First-principles data

DFT (r2SCAN) predicts that ZnFe2Sc6 (Immm) has a Curie temp. of 440 K.
DFT (r2SCAN) gives Ba2SrRuO6 (Fm-3m) a Curie temp. of 88 K.
DFT (r2SCAN) gives Ru3V2Si (Cmmm) a Curie temp. of 188 K, a spin wave stiffness parameter D_sw of 217 meV Å² and an exchange stiffness of 1.8 pJ/m.
DFT (r2SCAN) predicts that Ga2ZnRu4Sc (P4/mmm) has a Curie temp. of 177 K.
DFT (r2SCAN) gives IrNi4Ta (F-43m) a Curie temp. of 157 K.
DFT (r2SCAN) gives Ni3La (R-3m) a Curie temp. of 34 K, a mean-field estimate of the ordering temperature of 44 K, a Curie-Weiss temperature θ_CW of 44 K, an energy width of the spin-wave spectrum of 257 meV, a spin wave stiffness parameter D_sw of 432 meV Å² and an exchange stiffness of 0.95 pJ/m.
DFT (r2SCAN) predicts that ReMgPb2O6 (Fm-3m) has a Curie temp. of 209 K.
DFT (r2SCAN) gives Ga3Ni2MnTi3 (P-62m) a Curie temp. of 37 K, a Curie-Weiss temperature θ_CW of -13 K, a spin wave stiffness parameter D_sw of 752 meV Å² and an exchange stiffness of 1.7 pJ/m.
DFT (r2SCAN) predicts that Re2LuBa4O12 (R-3m) has a Curie temp. of 120 K.
DFT (r2SCAN) gives SnLa4SbN (Cmcm) a Curie temp. of 167 K, a mean-field estimate of the ordering temperature of 282 K, a Curie-Weiss temperature θ_CW of 282 K and an energy width of the spin-wave spectrum of 211 meV.
DFT (r2SCAN) gives VSrBaS4 (P2_1/m) a Curie temp. of 40 K, a mean-field estimate of the ordering temperature of 53 K, a Curie-Weiss temperature θ_CW of 53 K, an energy width of the spin-wave spectrum of 44 meV, a spin wave stiffness parameter D_sw of 162 meV Å² and an exchange stiffness of 0.36 pJ/m.
DFT (r2SCAN) predicts that Y2Sc2CBi2 (I4/mmm) has a Curie temp. of 187 K, a mean-field estimate of the ordering temperature of 238 K, a Curie-Weiss temperature θ_CW of 238 K and an energy width of the spin-wave spectrum of 437 meV.
DFT (r2SCAN) gives CuFe2La6 (Immm) a Curie temp. of 549 K.
DFT (r2SCAN) predicts that ordered Hf0.2Ti0.8Mn (P4/mmm) has a Curie temp. of 891 K, a mean-field estimate of the ordering temperature of 1120 K, a Curie-Weiss temperature θ_CW of 1090 K, an energy width of the spin-wave spectrum of 580 meV, a spin wave stiffness parameter D_sw of 901 meV Å² and an exchange stiffness of 17 pJ/m.
DFT (r2SCAN) predicts that Ca2AgCs3Cl9 (P-3m1) has a Curie temp. of 31 K.
DFT (r2SCAN) predicts that Ni2ScSi3 (I4/mmm) has a Curie temp. of 101 K.
DFT (r2SCAN) predicts that VGe2 (vanadium digermanide) (P6_222) has a Curie temp. of 32 K, a mean-field estimate of the ordering temperature of 44 K, a Curie-Weiss temperature θ_CW of 44 K, a spin wave stiffness parameter D_sw of 683 meV Å² and an exchange stiffness of 2.6 pJ/m.
r2SCAN+U predicts that EuCuSF (P4/nmm) has a Curie temp. of 3.5 K, a mean-field estimate of the ordering temperature of 4.4 K, a Curie-Weiss temperature θ_CW of 4.4 K, an energy width of the spin-wave spectrum of 0.42 meV, a spin wave stiffness parameter D_sw of 1.2 meV Å² and an exchange stiffness of 0.05 pJ/m.
As measured, CoMnGaO4 (spinel, Fd-3m) has a Curie-Weiss temperature of -264 K. DFT (r2SCAN) predicts that CoMnGaO4 (P4122) has a Curie temp. of 141 K, a mean-field estimate of the ordering temperature of 216 K, a Curie-Weiss temperature θ_CW of -279 K, an energy width of the spin-wave spectrum of 40 meV, a spin wave stiffness parameter D_sw of 332 meV Å² and an exchange stiffness of 1.8 pJ/m.
DFT (r2SCAN) gives La5Zn2Bi (I4/mcm) a Curie temp. of 87 K, a mean-field estimate of the ordering temperature of 96 K, a Curie-Weiss temperature θ_CW of 96 K and an energy width of the spin-wave spectrum of 106 meV.
r2SCAN+U gives Cu2InCrO4 (P-3m1) a Curie temp. of 47 K, a mean-field estimate of the ordering temperature of 106 K, a Curie-Weiss temperature θ_CW of 106 K and an energy width of the spin-wave spectrum of 27 meV.
DFT (r2SCAN) predicts that V2CrAlO6 (R3) has a Curie temp. of 179 K, an energy width of the spin-wave spectrum of 114 meV, a spin wave stiffness parameter D_sw of 577 meV Å² and an exchange stiffness of 2.4 pJ/m.
r2SCAN+U gives SrEu2As2O8 (R-3m) a Curie temp. of 13 K, a mean-field estimate of the ordering temperature of 25 K, a Curie-Weiss temperature θ_CW of 25 K, an energy width of the spin-wave spectrum of 3.4 meV and a spin wave stiffness parameter D_sw of 3.1 meV Å².
DFT (r2SCAN) predicts that IrMgSrO6 (P312) has a Curie temp. of 81 K, a mean-field estimate of the ordering temperature of 192 K, an energy width of the spin-wave spectrum of 210 meV, a spin wave stiffness parameter D_sw of 134 meV Å² and an exchange stiffness of 0.43 pJ/m.
DFT (r2SCAN) gives FeNb4P (P4/mcc) a Curie temp. of 248 K, a mean-field estimate of the ordering temperature of 322 K, a Curie-Weiss temperature θ_CW of 322 K and an energy width of the spin-wave spectrum of 225 meV.
DFT (r2SCAN) gives Sn2Ni3CuS8 (Imm2) a Curie temp. of 263 K, a mean-field estimate of the ordering temperature of 392 K, a spin wave stiffness parameter D_sw of 1500 meV Å² and an exchange stiffness of 2.4 pJ/m.
r2SCAN+U predicts that K2EuBe2F8 (R-3m) has a Curie temp. of 0.18 K, a mean-field estimate of the ordering temperature of 0.28 K, a Curie-Weiss temperature θ_CW of 0.28 K and an energy width of the spin-wave spectrum of 0.031 meV.
DFT (r2SCAN) predicts that Ti5Sb3 (P6_3/mcm) has a Curie temp. of 74 K, a mean-field estimate of the ordering temperature of 102 K, a Curie-Weiss temperature θ_CW of 102 K, a spin wave stiffness parameter D_sw of 303 meV Å² and an exchange stiffness of 1.4 pJ/m.
DFT (r2SCAN) predicts that InPdTiZr (P4mm) has a Curie temp. of 131 K.
DFT (r2SCAN) predicts that MnAgSeF2 (P4/mmm) has a Curie temp. of 380 K, a mean-field estimate of the ordering temperature of 575 K, a Curie-Weiss temperature θ_CW of 575 K, a spin wave stiffness parameter D_sw of 129 meV Å² and an exchange stiffness of 2.8 pJ/m.
DFT (r2SCAN) predicts that Y3VPt12 (P4/mmm) has a Curie temp. of 66 K, a mean-field estimate of the ordering temperature of 167 K, a Curie-Weiss temperature θ_CW of 167 K and an energy width of the spin-wave spectrum of 207 meV.
Experiment gives Ni3S4 (Fd-3m) a Curie temperature of 20 K (roughly). DFT (r2SCAN) gives spinel trinickel tetrasulfide a Curie temp. of 220 K, a mean-field estimate of the ordering temperature of 283 K, a Curie-Weiss temperature θ_CW of -299 K, a spin wave stiffness parameter D_sw of 6010 meV Å² and an exchange stiffness of 5.0 pJ/m.